Compound & Symmetry & System & measured & Method & Volume [Å³ per atom] \\
\hline
Zn6S4SeTe & P3m1, trigonal & - & - & AM05 & 21.3 \\
SnSiO4 & P63, hexagonal & under biaxial strain of -1% in the (0001) plane & - & MACE-MPA-0 (machine-learned potential) & 19.4 \\
HfSSe & R3m & -1.2% uniaxial strain along [1-100] & - & PBE+D3(BJ) & 22.7 \\
Sn2PbSi5 (tin lead silicide) & Cmm2, orthorhombic & under biaxial strain of +1% in the (001) plane & - & PET-OMat-S (machine-learned potential) & 26.5 \\
AuAlHf2O6 (gold aluminum hafnium oxide) & Pmm2, orthorhombic & P = 5 GPa & - & PET-OMat-S (machine-learned potential) & 13.0 \\
Si3Ge5 & P3m1, trigonal & - & - & GFN1-xTB (tight binding) & 23.4 \\
Cs3TiF7 (cesium titanium fluoride) & P4/mbm, tetragonal & under biaxial strain of +1.2% in the (001) plane & unstrained Cs3TiF7 (P4/mbm): volume 20.60 Å³/atom (diffraction) & DFT-PBE & 22.0 \\
Li8GeO6 & P63cm, hexagonal & uniaxially strained by +1.5% along [1-100] & unstrained Li8GeO6 (P63cm): volume 9.37 Å³/atom (diffraction) & PET-OMAD-S (machine-learned potential) & 9.3 \\